Relaxed structures from a DFT study of Bi on W's site in WO3 (P21/c)

They can include metastable forms and reference structures, such as a clean host or a free molecule. Learned potentials proposed many of the starting structures, and made any amorphous part.

A periodic cell (BiO120W39, charge +3), relaxed in r2SCAN with forces of up to 0.14 eV/Å left:
160
Lattice="5.0934 -10.3897 7.7434 -10.3788 -5.1948 -7.7494 5.4774 -10.3897 -7.7316" pbc="T T T"
Bi -3.575 -14.51 -13.663
O -1.058 -16.516 -11.613
O -6.26 -11.37 -11.538
O -4.067 -15.024 -11.355
O -2.593 -18.011 -9.973
O 0.025 -18.395 -9.937
W 1.603 -14.229 -9.931
O 0.03 -13.224 -9.853
O -2.588 -12.845 -9.942
O -5.274 -13.22 -9.79
O -2.241 -20.586 -9.453
O -2.253 -15.437 -9.47
O -2.224 -10.25 -9.507
W -1.068 -21.973 -9.415
W -1.062 -16.818 -9.441
O 0.43 -15.806 -9.409
W -3.742 -14.124 -9.428
W -0.995 -11.655 -9.393
W -6.351 -11.588 -9.383
O -4.836 -10.598 -9.385
O 0.471 -10.605 -9.364
O -7.525 -10.199 -9.442
O -4.865 -15.823 -9.078
O 1.581 -19.214 -7.784
O 1.589 -14.014 -7.759
O -3.664 -8.833 -7.771
O -1.121 -22.415 -7.718
O -1.184 -17.252 -7.72
O -3.683 -13.914 -7.658
O -6.452 -11.995 -7.676
O -1.137 -12.041 -7.687
O -6.574 -6.756 -7.727
O 4.146 -11.984 -7.645
O -7.537 -5.95 -6.956
O -0.128 -15.416 -6.18
O -0.046 -20.576 -6.066
W 1.482 -19.591 -6.075
W 1.382 -14.483 -6.078
O 0.094 -10.285 -6.087
O -5.318 -10.214 -6.092
W -3.77 -9.274 -6.076
O -5.322 -5.029 -6.069
O 2.615 -21.037 -5.967
O -2.688 -15.831 -6.023
O 2.582 -15.843 -5.997
O 5.194 -15.345 -6.049
O -2.597 -10.645 -6.025
W 1.436 -9.084 -6.044
O 2.885 -10.505 -5.896
W 4.03 -11.941 -5.768
O 0.39 -17.974 -5.662
W -1.178 -17.062 -5.656
W -3.871 -14.479 -5.681
O 5.748 -12.607 -5.66
O 0.384 -7.611 -5.667
O 0.443 -12.839 -5.577
O -4.803 -7.623 -5.56
O 0.387 -23.156 -5.546
W -1.129 -22.163 -5.504
O -2.291 -18.435 -5.533
O 3.007 -18.419 -5.53
W 4.145 -16.996 -5.522
O -2.253 -13.223 -5.463
O -4.909 -12.799 -5.549
W -6.443 -11.792 -5.54
W -1.102 -11.845 -5.519
O -7.517 -8.086 -5.463
O -2.263 -8.057 -5.511
O 2.991 -7.959 -5.503
W -6.35 -6.719 -5.531
W -1.251 -6.571 -5.543
O 3.154 -23.685 -5.441
O 3.034 -13.311 -5.41
O 4.918 -9.887 -3.994
O 1.323 -19.748 -3.896
O -1.127 -16.607 -3.884
O -3.908 -14.71 -3.9
O 1.345 -14.652 -3.935
O 6.6 -14.571 -3.915
O -3.877 -9.461 -3.93
O 1.395 -9.406 -3.911
O -3.914 -4.205 -3.912
O 4.179 -21.782 -3.817
O 4.119 -16.602 -3.811
O -1.072 -11.354 -3.835
O -6.494 -11.329 -3.846
O 4.424 -11.249 -3.832
O -1.143 -6.223 -3.831
O -2.728 -12.75 -2.381
O -2.788 -18 -2.275
O -5.471 -13.175 -2.281
O 2.537 -12.785 -2.304
W 1.412 -19.429 -2.171
W 6.635 -19.376 -2.186
O 2.506 -17.994 -2.194
O 7.787 -17.988 -2.204
W 1.394 -14.17 -2.239
W 6.634 -14.203 -2.197
W -3.915 -9.02 -2.231
W 1.406 -9.022 -2.197
O -2.762 -7.631 -2.218
O 2.521 -7.606 -2.195
W 1.366 -3.815 -2.209
O -2.764 -2.418 -2.171
O 5.103 -18.41 -2.104
O -0.148 -13.202 -2.148
O 5.087 -13.195 -2.103
O -0.151 -8.035 -2.114
O -0.186 -2.829 -2.097
O -0.181 -18.396 -1.988
W -3.901 -14.035 -1.98
W -1.209 -16.763 -1.944
O -2.384 -15.401 -1.827
O -2.423 -5.055 -1.75
O 8.184 -20.608 -1.731
W 4.027 -16.789 -1.652
O 0.283 -15.798 -1.721
O 5.55 -15.8 -1.653
O 2.879 -15.385 -1.728
W -1.208 -11.583 -1.671
O -5.022 -10.593 -1.681
O -2.394 -10.214 -1.735
O 2.889 -10.238 -1.739
W -1.215 -6.454 -1.656
O 0.262 -5.416 -1.656
O -5.01 -15.779 -1.648
W 4.06 -11.634 -1.551
O 0.301 -10.599 -1.619
O -3.858 -13.77 -0.225
O 1.385 -14.014 -0.056
O 6.736 -19.212 -0.028
O 6.626 -13.978 -0.036
O -1.368 -12.027 0.025
O 1.413 -8.806 -0.022
O 1.368 -3.575 -0.03
O 3.906 -17.199 0.053
O 3.801 -12.097 0.126
O -1.34 -6.812 0.057
O 5.014 -15.419 1.646
O 7.713 -15.787 1.714
W 1.215 -14.351 1.66
W 6.516 -14.433 1.658
O -0.251 -10.194 1.657
O 5.013 -10.216 1.682
W 1.28 -9.196 1.681
O 2.391 -5.397 1.712
W 1.26 -3.989 1.674
O 2.413 -15.813 1.773
O 2.425 -10.614 1.796
O 0.257 -12.762 2.099
O 0.204 -7.583 2.139
O 5.477 -12.792 2.15
W -1.33 -11.773 2.208
W 3.92 -11.847 2.219
O 2.794 -7.997 2.23
O 2.816 -13.255 2.274
O 6.439 -14.616 3.825
O 1.163 -9.412 3.842
O 3.956 -11.409 3.96
W 3.89 -11.57 5.974

A periodic cell (BiO120W39, atomic moments summing to 0.8 μB), relaxed in r2SCAN with forces of up to 0.13 eV/Å left:
160
Lattice="5.0934 -10.3897 7.7434 -10.3788 -5.1948 -7.7494 5.4774 -10.3897 -7.7316" pbc="T T T"
Bi -3.656 -14.406 -13.619
O -1.054 -16.553 -11.577
O -3.69 -14.835 -11.539
O -6.382 -11.344 -11.54
W 1.565 -14.217 -9.955
O -2.576 -12.834 -9.969
O 0.028 -18.415 -9.92
O -2.562 -18.022 -9.934
W -3.739 -14.205 -9.853
O -5.252 -13.212 -9.935
O 0.023 -13.219 -9.914
O -2.226 -10.242 -9.452
W -1.041 -22.022 -9.373
O -2.215 -20.631 -9.425
W -1.048 -16.813 -9.396
O 0.471 -15.816 -9.442
O -2.211 -15.424 -9.369
W -6.362 -11.608 -9.397
W -1.034 -11.63 -9.406
O -4.835 -10.619 -9.436
O 0.467 -10.616 -9.385
O -7.521 -10.219 -9.389
O -4.834 -15.802 -9.327
O 1.525 -19.193 -7.778
O 1.53 -13.984 -7.798
O -3.748 -13.937 -7.795
O -3.782 -8.8 -7.803
O -1.127 -22.422 -7.664
O -1.085 -17.239 -7.691
O -6.399 -12.05 -7.696
O 4.133 -12.097 -7.702
O -1.157 -12.046 -7.706
O -6.344 -6.912 -7.725
O -7.92 -5.603 -6.278
O 4.963 -10.181 -6.2
W 1.458 -19.609 -6.07
O -2.66 -15.777 -6.077
O -0.058 -15.39 -6.058
W -3.825 -14.4 -6.079
W 1.471 -14.372 -6.084
O -5.375 -10.197 -6.057
O -0.113 -10.177 -6.079
W -3.854 -9.177 -6.086
W 1.44 -9.22 -6.071
O -5.336 -5.009 -6.064
O 2.621 -21.012 -6.033
O -0.079 -20.57 -6.038
O 2.619 -15.788 -6.042
O 5.215 -15.388 -6.033
O -2.694 -10.59 -6.038
O 2.539 -10.64 -6.013
O -2.297 -18.374 -5.565
O 2.986 -18.398 -5.551
O -4.907 -12.796 -5.57
O 0.356 -12.786 -5.597
O -2.312 -7.998 -5.561
O -4.906 -7.599 -5.58
O 0.374 -7.59 -5.563
O 3.121 -23.629 -5.474
W -1.218 -22.157 -5.503
O 0.396 -17.989 -5.542
W -1.12 -16.987 -5.536
W 4.126 -16.988 -5.523
O -2.325 -13.186 -5.526
O 2.967 -13.193 -5.547
O 5.681 -12.787 -5.542
W -6.425 -11.792 -5.523
W -1.169 -11.781 -5.534
W 4.157 -11.791 -5.517
O -7.558 -8.086 -5.511
O 2.963 -8.003 -5.528
W -6.484 -6.612 -5.546
W -1.154 -6.605 -5.528
O 0.38 -23.054 -5.44
O 1.427 -19.842 -3.92
O -3.904 -14.671 -3.95
O 1.405 -14.627 -3.922
O 6.687 -14.645 -3.894
O -3.886 -9.436 -3.918
O 1.379 -9.43 -3.914
O -3.885 -4.237 -3.931
O 4.134 -21.745 -3.816
O -1.21 -16.564 -3.832
O 4.084 -16.593 -3.81
O -6.461 -11.406 -3.808
O -1.172 -11.367 -3.827
O 4.121 -11.386 -3.803
O -1.205 -6.2 -3.816
O -2.725 -12.855 -2.288
W 1.381 -19.43 -2.212
W 6.658 -19.411 -2.186
O -0.16 -18.413 -2.218
O 5.127 -18.415 -2.15
O -2.769 -18.017 -2.191
O 2.524 -18.03 -2.184
O 7.824 -18.027 -2.178
W -3.878 -14.258 -2.237
W 1.37 -14.217 -2.214
W 6.66 -14.221 -2.19
O -0.155 -13.215 -2.177
O 5.134 -13.211 -2.152
O 2.53 -12.832 -2.199
W -3.926 -9.025 -2.212
W 1.361 -9.031 -2.203
O -0.162 -8.023 -2.154
O -2.76 -7.637 -2.184
O 2.52 -7.634 -2.183
W 1.355 -3.823 -2.201
O -0.169 -2.824 -2.188
O -2.765 -2.43 -2.226
O -5.42 -13.241 -2.119
O 8.155 -20.627 -1.671
W -1.216 -16.853 -1.671
W 4.047 -16.817 -1.652
O 0.268 -15.808 -1.681
O 5.559 -15.811 -1.662
O -2.422 -15.437 -1.665
O 2.869 -15.435 -1.697
W -1.243 -11.629 -1.671
O -5.012 -10.621 -1.662
O 0.268 -10.614 -1.662
O -2.424 -10.252 -1.706
O 2.864 -10.241 -1.706
W -1.246 -6.428 -1.662
O 0.271 -5.418 -1.681
O -2.415 -5.032 -1.705
O -5.009 -15.804 -1.632
W 4.044 -11.63 -1.642
O -3.902 -13.672 -0.158
O 1.343 -13.983 -0.053
O 6.632 -19.181 -0.033
O 6.615 -13.97 -0.04
O -1.324 -12.047 0.036
O 1.358 -8.78 -0.04
O -1.313 -6.825 0.048
O 1.331 -3.587 -0.028
O 3.971 -17.22 0.057
O 3.934 -12.05 0.061
O 5.031 -10.193 1.647
O 2.441 -15.777 1.695
O 7.7 -15.77 1.698
O 5.032 -15.379 1.7
W 1.259 -14.397 1.656
W 6.534 -14.357 1.672
O 2.422 -10.592 1.715
O -0.253 -10.177 1.664
W 1.284 -9.169 1.669
O 2.407 -5.444 1.695
W 1.276 -4.017 1.675
O 2.809 -13.198 2.226
O 0.244 -12.754 2.155
O 5.485 -12.769 2.182
W -1.291 -11.762 2.205
W 3.929 -11.79 2.221
O 2.797 -8.01 2.212
O 0.19 -7.59 2.17
O 6.516 -14.625 3.835
O 1.208 -9.434 3.836
O 3.92 -11.355 3.924
W 3.852 -11.624 6.091

A periodic cell (BiO120W39, charge +2, atomic moments summing to 0.9 μB), relaxed in r2SCAN with forces of up to 0.25 eV/Å left:
160
Lattice="5.0934 -10.3897 7.7434 -10.3788 -5.1948 -7.7494 5.4774 -10.3897 -7.7316" pbc="T T T"
Bi -3.671 -14.418 -13.624
O -1.036 -16.543 -11.613
O -6.348 -11.266 -11.51
O -4.246 -15.073 -11.396
O -2.591 -18.036 -9.994
W 1.546 -14.221 -9.951
O 0.027 -18.389 -9.926
O 0.015 -13.209 -9.894
O -2.598 -12.862 -9.924
O -5.258 -13.207 -9.793
O -2.312 -15.456 -9.509
O -2.231 -10.255 -9.467
W -1.069 -21.988 -9.406
O -2.261 -20.611 -9.438
W -1.07 -16.847 -9.44
O 0.398 -15.786 -9.402
W -3.736 -14.141 -9.365
W -6.342 -11.596 -9.374
W -1.034 -11.62 -9.386
O -4.837 -10.588 -9.403
O 0.463 -10.604 -9.352
O -7.542 -10.217 -9.378
O -4.895 -15.823 -9.115
O 1.571 -19.173 -7.797
O 1.554 -13.986 -7.774
O -3.729 -8.793 -7.817
O -6.326 -6.965 -7.762
O -1.114 -22.41 -7.705
O -1.205 -17.25 -7.736
O 4.085 -12.091 -7.687
O -6.422 -12.022 -7.668
O -1.158 -12.045 -7.684
O -3.688 -13.887 -7.625
O -7.791 -5.599 -6.343
O -0.151 -15.426 -6.196
O -0.084 -20.497 -6.087
W 1.472 -19.566 -6.09
O 5.181 -15.327 -6.051
W 1.323 -14.43 -6.088
O 0.155 -10.298 -6.078
O -5.316 -10.23 -6.106
W -3.861 -9.151 -6.106
O 2.61 -21.015 -6.029
O -2.697 -15.806 -6.012
O 2.567 -15.796 -5.994
O -2.571 -10.547 -6.022
O 2.994 -10.42 -5.956
W 1.465 -9.069 -6.037
W 4.001 -11.963 -5.853
O 0.392 -17.964 -5.6
W -3.861 -14.481 -5.618
O 0.361 -12.845 -5.594
O 5.707 -12.58 -5.639
O -4.855 -7.616 -5.617
O 0.378 -7.621 -5.647
W -6.493 -6.635 -5.577
O 0.393 -22.937 -5.468
W -1.182 -22.064 -5.475
O -2.319 -18.4 -5.515
O 2.993 -18.387 -5.535
W -1.167 -17.028 -5.547
W 4.101 -16.946 -5.529
O -4.924 -12.8 -5.492
W -6.444 -11.794 -5.533
W -1.193 -11.767 -5.526
O -7.551 -8.105 -5.476
O -2.293 -8.001 -5.527
O 2.99 -7.9 -5.482
W -1.237 -6.55 -5.545
O 3.086 -23.641 -5.395
O 2.96 -13.277 -5.402
O -2.311 -13.183 -5.435
O 1.416 -19.839 -3.942
O -1.17 -16.563 -3.854
O 1.314 -14.66 -3.933
O 6.594 -14.594 -3.925
O -3.895 -9.447 -3.938
O 1.438 -9.422 -3.908
O -3.942 -4.227 -3.926
O 4.138 -21.74 -3.813
O 4.107 -16.576 -3.814
O -3.911 -14.745 -3.849
O -6.514 -11.319 -3.845
O -1.107 -11.332 -3.83
O 4.312 -11.252 -3.824
O 4.739 -9.896 -3.837
O -1.146 -6.2 -3.83
O -5.441 -13.184 -2.251
O -2.724 -12.793 -2.335
O 2.534 -12.82 -2.28
W 1.373 -19.413 -2.237
W 6.638 -19.395 -2.183
O -0.144 -18.406 -2.249
O -2.761 -18.021 -2.239
O 2.535 -18.022 -2.219
O 7.813 -18.019 -2.2
W 1.357 -14.214 -2.234
W 6.619 -14.218 -2.208
O -0.156 -13.195 -2.154
W -3.912 -9.027 -2.24
W 1.391 -9.01 -2.196
O -2.753 -7.639 -2.233
O 2.539 -7.62 -2.188
W 1.378 -3.83 -2.199
O -2.775 -2.438 -2.214
O 5.121 -18.405 -2.109
O 5.085 -13.198 -2.121
O -0.143 -8.016 -2.147
O -0.175 -2.813 -2.148
W -3.886 -14.083 -1.925
O 8.157 -20.634 -1.701
W -1.226 -16.826 -1.687
W 4.018 -16.806 -1.654
O 0.27 -15.789 -1.671
O 5.54 -15.802 -1.654
O -2.42 -15.444 -1.679
O 2.86 -15.409 -1.724
W -1.207 -11.593 -1.664
O -5.034 -10.586 -1.686
O 2.857 -10.264 -1.692
O -2.421 -10.235 -1.728
W -1.246 -6.427 -1.662
O 0.246 -5.398 -1.653
O -2.448 -5.056 -1.742
O -5.047 -15.789 -1.595
W 4.016 -11.663 -1.55
O 0.283 -10.586 -1.62
O -3.892 -13.756 -0.166
O 1.39 -13.964 -0.051
O 6.593 -13.921 -0.052
O 6.733 -19.18 -0.018
O -1.366 -12.042 0.029
O 1.377 -8.779 -0.029
O -1.354 -6.811 0.048
O 1.331 -3.537 -0.028
O 3.919 -17.202 0.053
O 3.824 -12.109 0.143
O -0.198 -15.428 1.627
W 6.506 -14.354 1.645
O 7.707 -15.717 1.654
O 5.035 -15.4 1.655
W 1.207 -14.345 1.655
O -0.261 -10.186 1.657
O 5.013 -10.187 1.691
W 1.236 -9.146 1.679
O 2.381 -5.405 1.668
W 1.268 -3.993 1.67
O 2.45 -15.76 1.758
O 2.416 -10.577 1.773
O 0.212 -12.761 2.121
O 0.177 -7.566 2.139
O 5.444 -12.763 2.176
W -1.36 -11.764 2.216
W 3.878 -11.795 2.211
O 2.776 -7.987 2.232
O 2.784 -13.196 2.313
O 6.469 -14.632 3.838
O 1.166 -9.423 3.843
O 3.933 -11.343 3.964
W 3.872 -11.594 5.92

A periodic cell (BiO120W39, charge -3), relaxed in r2SCAN with forces of up to 0.13 eV/Å left:
160
Lattice="5.0934 -10.3897 7.7434 -10.3788 -5.1948 -7.7494 5.4774 -10.3897 -7.7316" pbc="T T T"
Bi -3.684 -14.336 -13.757
O -1.098 -16.584 -11.559
O -6.579 -11.292 -11.52
O -3.665 -14.853 -11.409
W 1.523 -14.24 -9.956
O 0.02 -18.436 -9.937
O -2.58 -18.036 -9.908
O -5.267 -13.201 -9.933
O 0.017 -13.225 -9.931
O -2.561 -12.826 -9.917
W -3.756 -14.207 -9.793
O 0.473 -15.843 -9.472
O -4.868 -10.637 -9.501
W -1.068 -22.018 -9.393
O -2.233 -20.625 -9.356
W -1.08 -16.827 -9.405
W -6.427 -11.653 -9.394
W -1.072 -11.623 -9.405
O 0.476 -10.631 -9.396
O -2.227 -10.236 -9.423
O -4.841 -15.813 -9.264
O -2.193 -15.425 -9.276
O -7.544 -10.217 -9.321
O 1.503 -19.217 -7.785
O 1.5 -13.994 -7.812
O -3.815 -8.816 -7.827
O -6.292 -6.944 -7.751
O -1.047 -22.463 -7.692
O -1.052 -17.283 -7.703
O -3.769 -13.935 -7.687
O 4.125 -12.178 -7.741
O -6.378 -12.057 -7.684
O -1.13 -12.034 -7.699
O -7.867 -5.704 -6.27
O 4.819 -10.293 -6.226
W 1.44 -19.63 -6.073
O -2.662 -15.815 -6.076
O 2.584 -15.819 -6.066
O -0.078 -15.392 -6.051
W 1.474 -14.352 -6.086
O -5.394 -10.192 -6.065
O -0.156 -10.127 -6.076
W -3.881 -9.158 -6.099
W 1.439 -9.232 -6.063
O 2.589 -21.052 -6.034
O -0.137 -20.512 -6.037
O 5.189 -15.389 -6.021
W -3.818 -14.43 -5.95
O 2.422 -10.719 -5.983
O -2.712 -10.593 -6.047
O -5.335 -5.011 -6.031
O -2.291 -18.387 -5.59
O 2.991 -18.427 -5.577
O 2.944 -13.248 -5.571
O 0.349 -12.778 -5.602
O -2.293 -8.006 -5.591
O 2.984 -8.044 -5.563
O -4.863 -7.608 -5.589
O 0.378 -7.567 -5.557
W -1.249 -22.137 -5.462
O 0.417 -17.986 -5.54
W -1.105 -16.984 -5.549
W 4.101 -16.993 -5.535
O -2.308 -13.167 -5.518
O -4.936 -12.778 -5.491
O 5.681 -12.807 -5.515
W -6.439 -11.784 -5.519
W -1.181 -11.751 -5.538
W 4.156 -11.789 -5.503
O -7.524 -8.176 -5.501
W -6.528 -6.638 -5.547
W -1.157 -6.597 -5.534
O 3.265 -23.645 -5.353
O 0.342 -22.872 -5.261
O 1.449 -19.852 -3.932
O 6.701 -14.675 -3.889
O -3.822 -14.63 -3.938
O 1.404 -14.636 -3.929
O -3.86 -9.435 -3.926
O 1.379 -9.422 -3.908
O -3.882 -4.242 -3.934
O 4.166 -21.68 -3.8
O -1.207 -16.586 -3.841
O 4.037 -16.603 -3.819
O 4.103 -11.372 -3.78
O -6.572 -11.306 -3.83
O -1.159 -11.313 -3.836
O -1.235 -6.198 -3.816
O -5.513 -13.198 -2.362
O -2.708 -12.781 -2.358
O -0.167 -18.428 -2.274
W 1.318 -19.453 -2.221
W 6.635 -19.431 -2.177
O 5.112 -18.429 -2.168
O -2.762 -18.029 -2.182
O 2.506 -18.044 -2.159
W 1.352 -14.22 -2.219
W 6.622 -14.242 -2.188
O -0.145 -13.209 -2.191
O 5.122 -13.216 -2.189
O 2.533 -12.841 -2.193
W 1.285 -9.094 -2.183
W -3.936 -9.029 -2.22
O -0.188 -8.021 -2.175
O -2.786 -7.614 -2.177
W 1.366 -3.833 -2.204
O -0.162 -2.833 -2.234
O -2.784 -2.441 -2.227
O 7.791 -18.022 -2.147
W -4.01 -14.201 -2.119
O 2.502 -7.662 -2.122
O 8.157 -20.636 -1.659
W -1.237 -16.815 -1.683
W 4.005 -16.84 -1.665
O -5.035 -15.813 -1.692
O 0.303 -15.829 -1.715
O 5.548 -15.832 -1.694
O -2.395 -15.45 -1.688
O 2.881 -15.428 -1.69
W -1.35 -11.676 -1.698
O -5.008 -10.64 -1.721
O 0.262 -10.62 -1.687
O -2.41 -10.203 -1.677
O 2.86 -10.242 -1.674
W -1.265 -6.423 -1.674
O 0.264 -5.425 -1.704
O -2.412 -5.016 -1.693
W 4.027 -11.623 -1.638
O -3.879 -13.727 -0.368
O 1.318 -14.004 -0.067
O 6.541 -13.935 -0.053
O 6.623 -19.205 -0.034
O -1.365 -12.072 0.019
O 1.336 -8.761 -0.042
O -1.31 -6.827 0.038
O 1.283 -3.568 -0.031
O 3.978 -17.218 0.052
O 3.929 -12.085 0.061
O 7.662 -15.763 1.6
O -0.258 -10.139 1.636
O 2.363 -5.467 1.627
O 2.43 -15.782 1.687
O 5.012 -15.357 1.722
W 1.243 -14.391 1.652
W 6.531 -14.344 1.657
O 2.409 -10.598 1.69
O 5.012 -10.199 1.699
W 1.271 -9.167 1.665
W 1.264 -4.026 1.669
O 0.31 -12.706 2.132
O 2.821 -13.223 2.212
O 5.482 -12.758 2.213
W -1.287 -11.773 2.233
W 3.917 -11.793 2.213
O 2.787 -8.007 2.218
O 0.179 -7.577 2.181
O 6.553 -14.642 3.833
O 1.217 -9.442 3.84
O 3.859 -11.364 3.918
W 3.812 -11.668 6.064

A periodic cell (BiO120W39, charge -2, atomic moments summing to 0.9 μB), relaxed in r2SCAN with forces of up to 0.20 eV/Å left:
160
Lattice="5.0934 -10.3897 7.7434 -10.3788 -5.1948 -7.7494 5.4774 -10.3897 -7.7316" pbc="T T T"
Bi -3.696 -14.389 -13.788
O -1.122 -16.605 -11.585
O -6.509 -11.347 -11.554
O -3.718 -14.848 -11.501
W 1.498 -14.252 -9.969
O -2.604 -12.855 -9.951
O -0.017 -18.457 -9.948
O -2.612 -18.059 -9.932
W -3.781 -14.237 -9.857
O -0.022 -13.253 -9.938
O -5.299 -13.239 -9.938
O 0.432 -15.864 -9.483
O -4.885 -10.658 -9.494
W -1.09 -22.043 -9.411
O -2.26 -20.649 -9.394
W -1.109 -16.849 -9.418
W -6.435 -11.668 -9.408
W -1.091 -11.645 -9.41
O 0.439 -10.654 -9.392
O -7.568 -10.252 -9.362
O -2.261 -10.27 -9.445
O -4.862 -15.848 -9.321
O -2.24 -15.449 -9.337
O 1.48 -19.232 -7.799
O 1.467 -14.029 -7.819
O -3.834 -8.842 -7.831
O -6.347 -6.968 -7.756
O -1.109 -22.48 -7.708
O -1.103 -17.284 -7.713
O -3.8 -13.984 -7.727
O 4.106 -12.155 -7.729
O -6.415 -12.084 -7.701
O -1.181 -12.067 -7.707
O -7.927 -5.713 -6.288
O 4.835 -10.252 -6.196
O -0.138 -20.567 -6.057
W 1.417 -19.646 -6.088
O -2.697 -15.83 -6.07
O 2.56 -15.836 -6.063
O -0.107 -15.413 -6.055
W 1.444 -14.384 -6.094
O -5.419 -10.22 -6.081
O -0.172 -10.174 -6.09
W 1.405 -9.254 -6.083
W -3.904 -9.188 -6.106
O -5.373 -5.039 -6.061
O 2.577 -21.056 -6.047
O 5.16 -15.407 -6.043
W -3.852 -14.445 -6.001
O 2.437 -10.713 -6.015
O -2.737 -10.618 -6.047
O -2.319 -18.411 -5.596
O 2.965 -18.444 -5.585
O 0.383 -18.013 -5.56
W -1.138 -17.008 -5.555
O 2.923 -13.251 -5.586
O 0.319 -12.804 -5.612
O 2.942 -8.054 -5.567
O -2.328 -8.033 -5.595
O -4.907 -7.628 -5.602
O 0.348 -7.604 -5.571
W -6.551 -6.663 -5.564
W -1.265 -22.179 -5.507
W 4.082 -17.018 -5.546
O -2.348 -13.205 -5.517
O -4.954 -12.806 -5.512
O 5.655 -12.814 -5.536
W -6.462 -11.81 -5.535
W -1.211 -11.789 -5.544
W 4.135 -11.811 -5.523
O -7.561 -8.183 -5.518
W -1.186 -6.627 -5.544
O 3.159 -23.648 -5.405
O 0.336 -22.984 -5.389
O 1.408 -19.871 -3.945
O -3.88 -14.681 -3.915
O 1.373 -14.653 -3.936
O 6.661 -14.695 -3.912
O -3.906 -9.459 -3.938
O 1.349 -9.456 -3.922
O -3.922 -4.259 -3.949
O 4.134 -21.725 -3.814
O -1.228 -16.61 -3.847
O 4.024 -16.631 -3.829
O -1.191 -11.355 -3.842
O 4.064 -11.418 -3.8
O -6.579 -11.341 -3.846
O -1.252 -6.23 -3.827
O -0.194 -18.448 -2.271
O -5.523 -13.212 -2.343
O -2.753 -12.811 -2.336
W 1.297 -19.469 -2.234
W 6.611 -19.449 -2.195
O 5.083 -18.457 -2.172
O -2.793 -18.055 -2.209
O 2.487 -18.073 -2.172
O 7.763 -18.047 -2.177
W 6.598 -14.269 -2.208
W -3.996 -14.203 -2.155
W 1.321 -14.245 -2.226
O 5.087 -13.251 -2.194
O -0.189 -13.239 -2.199
O 2.492 -12.862 -2.197
W -3.97 -9.05 -2.232
W 1.284 -9.096 -2.203
O -0.206 -8.05 -2.18
O -2.808 -7.655 -2.195
O 2.479 -7.676 -2.164
W 1.33 -3.852 -2.219
O -0.198 -2.86 -2.228
O -2.814 -2.47 -2.224
O 8.117 -20.662 -1.679
W 3.982 -16.863 -1.673
W -1.27 -16.84 -1.689
O 5.52 -15.858 -1.706
O -5.064 -15.83 -1.689
O 0.262 -15.85 -1.711
O -2.429 -15.47 -1.695
O 2.843 -15.46 -1.707
W -1.335 -11.676 -1.692
W 4.004 -11.654 -1.655
O -5.04 -10.657 -1.716
O 0.238 -10.646 -1.684
O 2.837 -10.267 -1.697
O -2.444 -10.246 -1.695
W -1.29 -6.446 -1.683
O 0.234 -5.45 -1.706
O -2.452 -5.056 -1.713
O -3.948 -13.787 -0.312
O 1.293 -14.026 -0.072
O 6.53 -13.977 -0.062
O 1.321 -8.793 -0.054
O 6.591 -19.22 -0.049
O 3.948 -17.239 0.045
O -1.373 -12.081 0.019
O -1.344 -6.849 0.03
O 1.268 -3.598 -0.047
O 3.913 -12.091 0.051
O 7.656 -15.793 1.616
W 1.211 -14.425 1.643
W 6.505 -14.375 1.65
O -0.287 -10.175 1.633
O 2.342 -5.486 1.622
O 2.4 -15.81 1.686
O 4.995 -15.394 1.706
O 2.387 -10.62 1.687
O 4.984 -10.218 1.697
W 1.249 -9.194 1.654
W 1.237 -4.055 1.653
O 0.247 -12.756 2.131
O 2.785 -13.241 2.193
O 5.457 -12.789 2.192
W -1.318 -11.791 2.216
W 3.892 -11.823 2.206
O 2.76 -8.03 2.205
O 0.158 -7.603 2.159
O 6.509 -14.671 3.82
O 1.177 -9.468 3.823
O 3.84 -11.404 3.913
W 3.805 -11.667 6.065

A periodic cell (BiO48W15, charge +3), relaxed in r2SCAN with forces of up to 0.28 eV/Å left:
64
Lattice="0 -10.3897 0 10.5708 0 0.0118 5.0934 -5.1948 7.7434" pbc="T T T"
O 9.118 -1.635 0.026
O 9.464 -6.886 0.052
O 3.827 -6.788 0.089
O 2.497 -10.594 1.016
O 7.698 -5.336 1.504
O 9.899 -9.988 1.565
W 6.531 -3.98 1.626
O 7.686 -10.498 1.722
O 5.044 -10.181 1.692
W 6.466 -9.018 1.658
O 5.006 -4.954 1.651
O 10.25 -4.883 1.75
W 1.163 -3.831 1.655
O 2.378 -5.292 1.767
Bi 11.689 -9.169 2.089
O 5.407 -7.514 2.107
O 2.726 -2.648 2.055
O 10.713 -2.224 2.093
W 4.029 -11.776 2.18
W 9.088 -11.719 2.243
O 8.037 -7.878 2.154
W 3.814 -6.461 2.208
O 7.997 -2.78 2.213
O 2.839 -8.025 2.299
W 9.162 -6.47 2.273
O 10.757 -7.336 2.449
O 5.466 -2.427 2.365
O 3.751 -11.285 3.842
O 6.484 -9.293 3.8
O 6.572 -4.418 3.768
O 11.755 -4.053 3.808
O 3.906 -6.088 3.921
O 9.108 -11.384 3.962
O 11.83 -9.842 4.032
O 8.946 -6.031 3.963
O 4.913 -13.232 5.409
O 10.268 -8.061 5.421
W 6.387 -3.892 5.409
W 6.409 -8.956 5.515
O 12.901 -7.682 5.486
W 11.677 -3.749 5.531
O 10.162 -13.147 5.594
O 12.894 -12.775 5.623
O 4.915 -7.92 5.559
O 7.616 -7.574 5.606
O 7.542 -12.949 5.684
W 11.884 -9.129 5.708
O 5.308 -10.577 5.939
O 7.859 -10.237 6.014
W 9.289 -6.651 6.029
O 10.561 -5.367 5.955
O 13.141 -5.043 6.017
W 14.462 -11.686 6.102
W 9.07 -11.577 6.13
W 14.364 -6.366 6.102
O 10.558 -10.566 6.229
O 5.3 -5.287 6.221
O 13.255 -10.252 6.277
O 7.828 -5.079 6.449
O 8.13 -14.887 7.726
O 11.644 -13.935 7.678
O 6.329 -8.79 7.668
O 11.627 -8.638 7.671
O 9.327 -6.972 7.744
